Calculations on ZnSiN2 [R3m] with DFT (LDA) yield a Debye temperature derived from elastic moduli of 684.4 K.
With DFT-PBE, we obtain for a two-dimensional structure of ScSbSeTe2 a computed minimum vertical band gap of 0.902 eV.
Calculations on OsGa3 [P4_2/mnm] with r2SCANh yield a computed Eg of 1.35 eV.
Calculations on monoclinic HfO2 (ε_biax = -1% in the (010) plane) with DFT-PBEsol yield an a-axis lattice constant of 5.048 Å, a b-axis lattice constant of 5.214 Å, a lattice parameter c of 5.213 Å, a theoretical density of 10.34 g/cm^3, an average nearest-neighbor distance of 2.068 Å and a distance from oxygen to the closest atom in its first coordination shell of 2.037 Å. Measurements on HfO2 (P21/c) find a = 5.117, b = 5.175, c = 5.291 Å (on the paper's own axes). Measurements on unstrained HfO2 (monoclinic, baddeleyite type, P21/c) find a density of 10.108 g/cm³ (298 K, X-ray density).
Calculations on AuCuAl4 [Cccm] with MACE-MPA-0 (machine-learned potential) yield a lowest zone-center optical phonon frequency (negative if imaginary) of 55.14 cm-1.
Calculations on Sn2P [I4_1/amd] (ε_biax = +2.25% in the (001) plane) with DFT-PBEsol yield an out-of-plane strain ε⊥ for the (001) orientation of -1.737 %.
With PET-MAD-S 1.6 (machine-learned potential), we obtain for In5GaAs6 [Cm] a V/N of 27.4 A^3/atom.
Calculations on LuGe2TaO6 [P4/mmm] with DFT-PBEsol yield a V/N of 13.6 A^3/atom.
With PET-MAD-S 1.6 (machine-learned potential), we obtain for BiGa3Al2N6 [P3m1] a V/N of 12.3 A^3/atom.
Calculations on Zr2Br5Cl3 [P1] (ε_biax = +1.2% in the (010) plane) with PBE+D3(BJ) yield an a-axis lattice constant of 6.445 Å, a b-axis lattice constant of 6.491 Å, a lattice parameter c of 7.855 Å, a theoretical density of 3.639 g/cm^3, an average nearest-neighbor distance of 2.493 Å and a distance from chlorine to the closest atom in its first coordination shell of 2.332 Å.
Calculations on Ti [Im-3m] with DFT-PBEsol yield an a-axis lattice constant of 3.208 Å, a theoretical density of 4.815 g/cm^3, an average nearest-neighbor distance of 2.778 Å and a shortest interatomic distance involving Ti of 2.778 Å. When it is measured, a = 3.32 Å (β, bcc, above 880 C) and the density is 4.35 g/cm³ (β, high-temperature phase, first solid formed on freezing).
With DFT-PBE, we obtain for BaTe3 [P-42_1m] a formation energy from the elements of -0.89 eV/atom.
Calculations on MgScLuO4 [I4mm] with SevenNet-0 (machine-learned potential) yield a V/N of 11.4 A^3/atom.
With PET-OMat-S (machine-learned potential), we obtain for Si5Ge3 [P-43m] (-1% biaxial strain in the (110) plane) a V/N of 21.2 A^3/atom.
Calculations on a two-dimensional structure of GeSe (strained +3% along both in-plane axes) with DFT-PBE (remark: without LO-TO splitting) yield an ω_max(Γ) of 238 cm-1.
Calculations on KNaTaNbO6 [Pmmm] with DFT-PBE yield a computed minimum vertical band gap of 1.865 eV.